| Formula | Symmetry | Case | Functional | Remark | Result | experiment |
|---|---|---|---|---|---|---|
| Mn3Sn(0001) surface | P6_3/mmc | 8.6 Å thick layer | r²SCAN | - | density of states within about 0.2 eV of the Fermi level 0.815 states/eV per atom; spin polarisation near the Fermi level -44.48 %; largest spin moment on one atom 3.706 μB | - |
| AuCuSn2 | P-3m1 | (10-10) surface, 3.7 Å film | PBEsol | - | surface energy 0.71 J/m2 | - |
| α-titanium(III) bromide | - | two-dimensional crystal, 1 layer thick | r2SCAN+rVV10 | - | electron affinity 5.00 eV | - |
| TaVO5 | P21/m | (010) surface, 7.4 Å film | PBEsol | - | ionization energy 6.63 eV | - |
| Bi5SbTe9 | - | Bi_Te (q = 0) (site 7 of 9) in a sheet, calculated in a cell of 30 atoms | LAK | doubtful | work function 5.31 eV | - |
| SbGaSe2Te | Cm | - | r2SCAN+D3(BJ) | - | volume 26.2 Å³/atom | - |
| Al5P4As | R3m | - | PET-OMAD-S+D3(BJ) (machine-learned potential) | - | volume 20.4 Å³/atom | - |
| MoWO4Cl4 | Pm | - | rev-vdW-DF2 | - | density 3.388 g/cm³; mean distance to the nearest neighbour 1.979 Å; lattice constant a 3.890 Å; lattice constant b 7.952 Å; lattice constant c 7.695 Å; β of the conventional cell 90.05 ° | - |
| SnCuO2 | - | Ga_Sn in a sheet, with 25% gallium | PBE | - | density of states within about 0.4 eV of the Fermi level 0.214 states/eV per atom | - |
| Si3H | P-3m1 | two-dimensional crystal, 2 layers thick | WC | - | ionization energy 4.58 eV | - |
| hexagonal close-packed nickel | - | - | PBEsol | - | density of states within about 0.2 eV of the Fermi level 1.965 states/eV per atom; spin polarisation near the Fermi level -83.29 %; largest spin moment on one atom 0.671 μB | Ni (Fm-3m): ordered moment 0.62 μB (for Ni, neutron scattering) |
| MgI2 (magnesium diiodide) | - | V_I (q = 0) in a sheet, in the iodine-rich limit, using a cell of 36 atoms | r²SCAN | doubtful: it includes the strain energy of another functional's geometry | formation energy 3.55 eV | - |
| Cu2STe | P4mm | Sb_S, with 25% antimony | PBE+D3(BJ) | - | density of states within about 0.4 eV of the Fermi level 0.510 states/eV per atom | - |
| WMoO6 | Amm2 | Nb substituting for Mo, 1 in 4 | PBE | - | lattice constant a 7.529 Å; lattice constant b 5.541 Å; lattice constant c 5.577 Å; mean distance from the doped site to its 4 nearest neighbours 1.902 Å; change in volume per atom 0.382 % | - |
| Sr4BiSb | I4mm | - | SevenNet-0 (machine-learned potential) | - | elastic constant C44 8.81 GPa; highest zone-centre vibration of the computed cell 109.9 cm⁻¹ | - |
| In3GaAs4(010) surface | Cm | 10.6 Å thick layer | vdW-DF-cx | doubtful: it includes the strain energy of another functional's geometry | surface energy 0.64 J/m2 | - |
| Ge2SiC | Pmn2_1 | - | optB86b-vdW | - | computed band gap 0.00 eV | - |
| Pb3SSe2(010) surface | Immm | 6.0 Å thick layer | PBE0@PBE | - | ionization energy 5.18 eV | - |
| dinickel orthosilicate spinel | - | Al_Ni, substitution level 1/8 | PBE | - | lattice constant a 8.127 Å; mean distance from the doped site to its 6 nearest neighbours 1.958 Å; change in volume per atom -0.437 % | - |
| HfTiN2(10-10) surface | P-3m1 | 5.3 Å thick layer | r²SCAN | - | work function 3.99 eV | - |
| CdI2-type GeI2 | P-3m1 | sheet, 2 layers | PBE | - | mean electron effective mass 0.22 m_e | - |
| Li4TaBiV2O12 | R3 | - | MACE-MPA-0 (machine-learned potential) | - | volume 10.6 Å³/atom | - |
| CaAl2PbSi | P3m1 | (11-20) surface, 6.5 Å film | PBE | - | mean distance to the nearest neighbour 2.680 Å; distance between the film's outermost nuclei 5.505 Å; shortest distance between two atoms 2.472 Å | - |
| CoV2O4 | Fd-3m | neutral Li interstitial, 28-atom cell | r²SCAN | - | density of states within about 0.4 eV of the Fermi level 0.496 states/eV per atom; spin polarisation near the Fermi level 56.92 %; largest spin moment on one atom 2.374 μB | - |